Calculated properties

Compound  Symmetry  Case  Functional  Result  experimental value
InGa2Al2Sb5  Imm2  +1% biaxial strain in the (100) plane  DFT (PBEsol)  lattice parameter along the a axis 4.371 Å; lattice parameter b 4.445 Å; cell length c 31.35 Å; D_calc 5.000 g cm⁻³; average nearest-neighbor distance 2.688 Å; distance from antimony to the closest atom in its first coordination shell 2.663 Å  -
trigonal Ti₂Si₃C₅  P3m1  -  DFT (PBE)  lattice parameter along the a axis 3.181 Å; cell length c 13.19 Å; D_calc 3.450 g cm⁻³; average nearest-neighbor distance 1.932 Å; distance from carbon to the closest atom in its first coordination shell 1.869 Å; longest C–X distance (X = first-shell neighbor) 2.101 Å  -
rhombohedral Ga₃AlP₃As  R3m  -  DFT (PBEsol)  lattice parameter along the a axis 3.887 Å; cell length c 38.12 Å; D_calc 4.035 g cm⁻³; average nearest-neighbor distance 2.367 Å; distance from arsenic to the closest atom in its first coordination shell 2.411 Å; longest As–X distance (X = first-shell neighbor) 2.447 Å  -
rock-salt BaO  Fm-3m  at 2 GPa  DFT (r2SCAN)  lattice parameter along the a axis 5.537 Å; D_calc 6.000 g cm⁻³; average nearest-neighbor distance 2.768 Å; distance from barium to the closest atom in its first coordination shell 2.768 Å; longest Ba–X distance (X = first-shell neighbor) 2.768 Å; ΔV/V0 -2.490 %  BaO (NaCl type, Fm-3m) at ambient pressure: a = 5.539 Å (298 K); BaO (cubic, Fm-3m) at ambient pressure: density = 5.992 g/cm³ (single crystal, 298 K)
Pt5Ga3  Cmmm  at 5 GPa  DFT (PBE)  lattice parameter along the a axis 7.485 Å; lattice parameter b 8.017 Å; cell length c 3.968 Å; D_calc 16.52 g cm⁻³; average nearest-neighbor distance 2.617 Å; distance from platinum to the closest atom in its first coordination shell 2.524 Å  Pt5Ga3 (Cmmm): a = 7.44, b = 8.031, c = 3.948 Å (diffraction, on the paper's own axes)
orthorhombic ZrMnSn₂  Pmm2  spins alternating (001) planes  DFT (PBEsol)  lattice parameter along the a axis 3.300 Å; lattice parameter b 4.389 Å; cell length c 5.578 Å; D_calc 7.886 g cm⁻³; average nearest-neighbor distance 2.869 Å  -
monoclinic Sc₄InGaN₆  C2/m  -3% biaxial strain in the (001) plane  DFT (PBE)  lattice parameter along the a axis 15.94 Å; lattice parameter b 3.113 Å; cell length c 5.666 Å; D_calc 5.569 g cm⁻³; average nearest-neighbor distance 2.163 Å; distance from nitrogen to the closest atom in its first coordination shell 2.124 Å  -
monoclinic ordered HgS₀.₅Se₀.₅  Cm  +2.4% biaxial strain in the (010) plane  DFT (PBEsol)  lattice parameter along the a axis 16.08 Å; lattice parameter b 4.138 Å; cell length c 7.542 Å; D_calc 7.670 g cm⁻³; average nearest-neighbor distance 2.597 Å; distance from sulfur to the closest atom in its first coordination shell 2.570 Å  -